Simulation summary

When a neutral missing oxygen atom (v_O) (next to 3 Ga and 2 Mg) in AlGaMgO4 (space group C2/m) (simulation box of 42 atoms) is calculated with HSE06, the computed max. energy gap near EF is 4.237 eV and the computed E_LUMO − E_HOMO is 4.237 eV.

When HgS2TeZn2 (space group P3m1) is calculated with HISS, the computed max. energy gap near EF is 1.079 eV and the computed E_LUMO − E_HOMO is 1.079 eV.

When a neutral missing chlorine atom (v_Cl) in caesium uranyl chloride (space group C2/m) (simulation box of 36 atoms) is calculated with HSE06, the computed max. energy gap near EF is 2.373 eV, the computed E_LUMO − E_HOMO is 0.689 eV, the total magnetization of the cell is 1 μ_B and the max. atomic spin moment ms is 1.002 μ_B.

We ran r2SCAN on neutral lithium at an interstitial site (Li_i) in Al3InSb4 (space group I-42m) (simulation box of 32 atoms) and found that its computed max. energy gap near EF is 1.273 eV and its computed E_LUMO − E_HOMO is 0.000 eV.

We ran HSE06 on a neutral gallium-on-antimony antisite defect (Ga_Sb) in GaInPSb (space group I212121) (simulation box of 32 atoms) and found that its computed max. energy gap near EF is 0.533 eV and its computed E_LUMO − E_HOMO is 0.000 eV.

When a neutral missing phosphorus atom (v_P) in BK3P2 (space group C2/c) (simulation box of 24 atoms) is calculated with HSE06, the computed max. energy gap near EF is 1.847 eV, the computed E_LUMO − E_HOMO is 0.448 eV, the total magnetization of the cell is 1 μ_B and the max. atomic spin moment ms is 0.137 μ_B.

We ran optPBE-vdW on a hafnium atom occupying a tantalum lattice site (Hf_Ta) in K2NbO6Ta (space group Cm) (1 in every 4 substituted) and found that its computed max. energy gap near EF is 2.304 eV and its computed E_LUMO − E_HOMO is 0.000 eV. In experiments on undoped KTa0.5Nb0.5O3 (alloy), the band gap is 3.6 eV.

We ran HSE06 on X1-gadolinium orthosilicate and found that its computed max. energy gap near EF is 6.372 eV, its computed E_LUMO − E_HOMO is 6.372 eV and its max. atomic spin moment ms is 6.936 μ_B. In the lab, it shows a band gap of 5.95 eV.

We ran HSE06 on a boron atom occupying an aluminum lattice site (B_Al) in AlGa3N2P2 (space group Amm2) (1 in every 4 substituted) and found that its computed max. energy gap near EF is 0.239 eV and its computed E_LUMO − E_HOMO is 0.239 eV.

We ran DD-RSH-CAM on scheelite-type LuVO4 (space group I41/a) and found that its computed max. energy gap near EF is 5.539 eV and its computed E_LUMO − E_HOMO is 5.539 eV. When LuVO4 (I41/amd) is measured, the band gap is 3.8 eV (single crystal).

We ran rMS-RPBEl on 8H-SiC (space group P63mc) and found that its computed max. energy gap near EF is 1.902 eV and its computed E_LUMO − E_HOMO is 1.902 eV. In the lab, it shows a band gap of 2.86 eV (8H, indirect, exciton gap).

We ran HSE06 on a germanium atom occupying a phosphorus lattice site (Ge_P) in BaNi2O8P2 (space group R-3) (1 in every 8 substituted) (remark: not the ground state) and found that its computed max. energy gap near EF is 4.309 eV, its computed E_LUMO − E_HOMO is 0.477 eV, its total magnetization of the cell is 15 μ_B and its max. atomic spin moment ms is 1.733 μ_B.

We ran CAM-B3LYP on chalcopyrite silver gallium disulfide (space group I-42d) and found that its computed max. energy gap near EF is 4.907 eV and its computed E_LUMO − E_HOMO is 4.907 eV. Experimentally, it has a band gap of 2.7 eV (chalcopyrite, 298 K).

When a zinc atom occupying a gold lattice site (Zn_Au) in AuBiK2 (space group Cmcm) (x_Zn = 12.5%) is calculated with PBEsol, the computed max. energy gap near EF is 0.612 eV and the computed E_LUMO − E_HOMO is 0.000 eV.

When O8SiSn6 (space group F-43m) is calculated with HSE06, the computed max. energy gap near EF is 2.250 eV and the computed E_LUMO − E_HOMO is 2.250 eV.

When BGaP2 (space group Pm) is calculated with HSE06, the computed max. energy gap near EF is 1.287 eV and the computed E_LUMO − E_HOMO is 1.287 eV.